According to HSEsol, a Ca3HfZr2N6(100) slab (C2/m) (t_film = 21.1 Å) has a calculated Eg of 1.38 eV.
According to r²SCAN, ordered Sr2Al2.5Ga0.5 (Amm2) has a calculated Eg of 0.00 eV.
According to r2SCAN50, orthorhombic InS (Pnnm) has a calculated Eg of 3.77 eV. Experimentally, it has a band gap of 1.9 eV (single crystal, 300 K, optical measurements).
According to GGA-PBEsol, a WCo5(10-10) slab (P-62m) (t_film = 3.8 Å) has a calculated Eg of 0.00 eV.
According to HSE06, a Pt4Pd3(100) slab (Immm) (t_film = 6.9 Å) has a calculated Eg of 0.00 eV.
At the r²SCAN level, a Ti3Zr2C2N3(100) slab (C2/m) (t_film = 17.9 Å) shows a calculated Eg of 0.00 eV.
According to rMS-RPBEl, an Y5AuTe4(001) slab (I4/m) (t_film = 12.1 Å) has a calculated Eg of 0.00 eV.
At the HSE06 level, Cd2Hg2S3Se (Pm) shows a calculated Eg of 0.93 eV.
According to GGA-PBEsol, an ordered CoGe0.2Si0.8(110) slab (P4/m) (t_film = 4.5 Å) has a calculated Eg of 0.00 eV.
At the HSE06 level, ordered MgS0.5Te0.5 (I-42d) shows a calculated Eg of 3.39 eV.
According to HSE06, an AgBS2(001) slab (C2/c) (t_film = 9.2 Å) has a calculated Eg of 3.27 eV.
At the HSE06 level, a V2CGe(11-20) slab (R3m) (t_film = 8.8 Å) shows a calculated Eg of 0.00 eV. In experiments on bulk V2CGe (MAX phase, P63/mmc), the band gap is 0 eV (a metal, no gap).
At the HSE03 level, an AgInBi(110) slab (F-43m) (t_film = 12.0 Å) shows a calculated Eg of 0.00 eV.
According to HSE06, an YbPb(101) slab (P4/mmm) (t_film = 13.8 Å) has a calculated Eg of 0.00 eV.
At the AM05 level, a Mn3Ni2(001) slab (P4/mmm) (t_film = 7.6 Å) shows a calculated Eg of 0.00 eV.
At the rMS-RPBEl level, an ordered Ge0.75Si0.25(010) slab (Pmc21) (H-terminated 6.9 Å slab) shows a calculated Eg of 1.28 eV.
At the LDA level, a Cd2CuP2O8(001) slab (P-1) (t_film = 13.0 Å) shows a calculated Eg of 0.00 eV.
According to SOGGA, the (001) surface of LaZrCu (Cmcm) (4.9 Å film) has a calculated Eg of 0.00 eV.
At the PBEsol+DMFT level, a (110) slab of Ti3Sn (about 10 Å thick, with lead in place of the outermost tin) shows a calculated Eg of 0.00 eV.
At the DSH level, Sr2Cu2SSeF2 (P4mm) shows a calculated Eg of 3.39 eV.
According to GGA-PBEsol, an AuIn4Sb(11-20) slab (R-3m) (t_film = 4.6 Å) has a calculated Eg of 0.00 eV.
According to HSE06, Mg2HgZn2Se5 (I-4m2) has a calculated Eg of 1.86 eV.
According to HSE06, an YScGa(100) slab (P4/nmm) (t_film = 12.7 Å) has a calculated Eg of 0.00 eV.
According to GGA-PBEsol, a Cr2CoB2(101) slab (P4/mbm) (t_film = 7.8 Å) (remark: doubtful) has a calculated Eg of 0.00 eV.